* Sc2In3N5 [R3m], (11-20) surface, 5.2 Å film: HISS computed smallest direct gap 2.072 eV
* KRhSe2 [P-3m1], (10-10) surface, 13.2 Å film: HISS+SOC computed smallest direct gap 1.863 eV
* SrPS4(010) slab [P-1], film thickness 12.7 Å: HSE12 computed smallest direct gap 3.834 eV
* NaO(11-20) slab [P63/mmc], film thickness 5.5 Å: HISS computed smallest direct gap 3.676 eV
* RuNbO4(001) slab [P-421m], film thickness 11.5 Å: HISS (remark: doubtful) computed smallest direct gap 1.028 eV
* Ga2Te5 [Cmc21], two-dimensional (2D) nanosheet, thickness of 2 layers: DFT-LDA computed smallest direct gap 0.714 eV [observed: Ga2Te5 (I4/m): smallest direct gap 1.36 eV (film, optical absorption corrected for scattering)]
* ordered ZnS0.2Se0.6Te0.2(11-20) slab [R3m], film thickness 6.0 Å: HSE06 hybrid DFT computed smallest direct gap 2.858 eV
* TaSe2H [R3m]: DFT-LDA computed smallest direct gap 1.777 eV
* CuCoS2 [R-3m]: DFT (PBEsol) computed smallest direct gap 0.724 eV
* Li2CaI4(110) slab [C2/m], film thickness 8.6 Å: HSE12s computed smallest direct gap 4.931 eV
* LaAuO(101) slab [P4/nmm], film thickness 7.0 Å: HSE06 hybrid DFT computed smallest direct gap 1.194 eV
* ordered Cd0.2Hg0.4Zn0.4Se(100) slab [Imm2], film thickness 6.2 Å: HSE06 hybrid DFT computed smallest direct gap 1.656 eV
* alpha-CuAlBr4 [P-42c], (101) surface, 5.0 Å film: HSE12 computed smallest direct gap 5.005 eV [observed: bulk CuAlBr4 (P-42c): optical gap 4.39 eV (powder, diffuse reflectance onset)]
* MgHfN2(10-10) slab [R-3m], film thickness 3.7 Å: HSE03 computed smallest direct gap 1.522 eV
* Ca2PbSnO6 [P21/c]: DFT (PBEsol) computed smallest direct gap 1.692 eV
* ordered BaSn0.5Ge0.5(010) slab [Amm2], film thickness 5.2 Å: DFT-LDA (remark: doubtful: the gap is so narrow that the bands may be crossed or inverted) computed smallest direct gap 0.054 eV
* TlI3(010) slab [Pnma], film thickness 15.5 Å: DFT (PBEsol) computed smallest direct gap 1.407 eV
* AgCuAl2S4(100) slab [I-42m], film thickness 5.3 Å: r2SCAN meta-GGA computed smallest direct gap 1.252 eV
* Hf3Ti2S10 [C2/m]: r2SCAN+D3(BJ) computed smallest direct gap 0.678 eV
* InRhO3 [Pnma], (100) surface, 8.1 Å film: HISS computed smallest direct gap 2.724 eV
* Cs2MgBr4(100) slab [I4/mmm], film thickness 13.4 Å: SCAN+rVV10 computed smallest direct gap 4.269 eV
* α-HGaO2(010) slab [Pnma], film thickness 5.9 Å: HSE12 computed smallest direct gap 5.301 eV [observed: HGaO2 (α, Pnma): optical gap 5.27 eV (direct allowed transition, sol-gel dip-coated film on quartz, UV-VIS absorption)]
* Ra2TeH2, (101) film, about 8 Å thick (on the ordered crystal's own axes), with Cl for the outermost H: DFT (PBEsol) computed smallest direct gap 2.261 eV
* Li4UO5(110) slab [I4/m], film thickness 9.5 Å: HSE06 hybrid DFT computed smallest direct gap 4.249 eV
* Ag2HgGeSe4 [I-42m], (100) surface, 8.8 Å film: HSE06 hybrid DFT computed smallest direct gap 1.098 eV
* PbO(010) slab [P212121], film thickness 8.2 Å: DFT-LDA computed smallest direct gap 2.099 eV [observed: bulk PbO (P4/nmm): smallest direct gap 2.84 eV (300 K, optical absorption)]
* Li2HCl(11-20) slab [R-3m], film thickness 5.0 Å: HSE06@PBE computed smallest direct gap 4.428 eV
* BaCa4Te5 [C2/m], (110) surface, 8.6 Å film: r2SCAN meta-GGA computed smallest direct gap 2.134 eV
* gray As [R-3m], two-dimensional (2D) nanosheet, 1L nanosheet: GW (G₀W₀@HSE06) computed smallest direct gap 3.733 eV [observed: bulk As (orthorhombic, Cmce): band gap 0.3 eV (approximate, electrical gap, conductivity vs temperature)]
* stannite Cu2HgSiTe4(100) slab [I-42m], film thickness 15.2 Å: HSE12 computed smallest direct gap 0.745 eV
* TiGeO4(110) slab [C2/m], film thickness 7.0 Å: r2SCAN+D3(BJ) computed smallest direct gap 3.214 eV
* GaAl2Sb3 [Cc], (010) surface, 13.0 Å film: HISS+SOC computed smallest direct gap 1.703 eV